First-principles data

1. orthorhombic CdCu<sub>2</sub>GeS<sub>4</sub>, Bi atom occupying a Cd lattice site, 1 of 4 replaced: r²SCAN lattice constant a 7.806 Å, lattice constant b 6.527 Å, lattice constant c 6.340 Å, mean distance from the doped site to its 4 nearest neighbours 2.827 Å, change in volume per atom 2.012 %
2. Sc3In2Al in P4/mmm: r²SCAN lattice constant a 3.160 Å, lattice constant c 12.78 Å
3. B<sub>6</sub>O<sub>13</sub>Zn<sub>4</sub> in I-43m, Cu atom occupying a Zn lattice site, 1 of 8 replaced: r²SCAN lattice constant a 7.461 Å, mean distance from the doped site to its 4 nearest neighbours 1.972 Å, change in volume per atom -0.071 %
4. Br<sub>4</sub>MnRb<sub>2</sub> in I4/mmm, Ba atom occupying a Rb lattice site, 1 of 8 replaced: r²SCAN lattice constant a 5.306 Å, lattice constant c 16.95 Å, mean distance from the doped site to its 9 nearest neighbours 3.452 Å, change in volume per atom -1.139 %
5. Cd<sub>2</sub>P<sub>2</sub>Ra in P-3m1, S atom occupying a P lattice site, 1 of 12 replaced: r²SCAN lattice constant a 4.490 Å, lattice constant c 7.751 Å, mean distance from the doped site to its 4 nearest neighbours 2.843 Å, change in volume per atom 0.997 %
6. CuMnSrTe<sub>3</sub> in P2<sub>1</sub>/m: r²SCAN lattice constant a 8.813 Å, lattice constant b 4.195 Å, lattice constant c 9.399 Å, density 5.803 g/cm³, mean distance to the nearest neighbour 2.810 Å, β of the conventional cell 104.1 °
7. BaP<sub>2</sub>RhRu in I-4m2: r²SCAN lattice constant a 3.979 Å, lattice constant c 12.60 Å, density 6.716 g/cm³, mean distance to the nearest neighbour 2.544 Å, shortest distance between two atoms 2.325 Å
8. NaAuGe in Imm2: r²SCAN lattice constant a 4.427 Å, lattice constant b 7.234 Å, lattice constant c 7.548 Å [experiment: a = 4.422, b = 7.238, c = 7.531 Å (diffraction, on the paper's own axes)]
9. As<sub>3</sub>Ba<sub>2</sub>Pd<sub>3</sub> in Immm, Sr atom occupying a Ba lattice site (next to 8 As and 6 Pd), 1 of 8 replaced: r²SCAN lattice constant a 4.450 Å, lattice constant b 4.496 Å, lattice constant c 36.14 Å, mean distance from the doped site to its 14 nearest neighbours 3.391 Å, change in volume per atom -0.935 %
10. Na<sub>2</sub>O<sub>13</sub>Ti<sub>6</sub> in C2/m: r²SCAN lattice constant a 15.10 Å, lattice constant b 3.727 Å, lattice constant c 9.204 Å
11. Nb<sub>8</sub>TaTi<sub>2</sub>, (001) thin film, ca. 12 Å thick, in the ordered crystal's own setting: GGA-PBEsol lattice constant a 4.659 Å, lattice constant b 13.30 Å, mean distance to the nearest neighbour 2.696 Å, height between the outermost atoms 11.12 Å
12. Al<sub>8</sub>Fe<sub>4</sub>U in C2/m: GGA-PBEsol lattice constant a 9.920 Å, lattice constant b 8.601 Å, lattice constant c 4.941 Å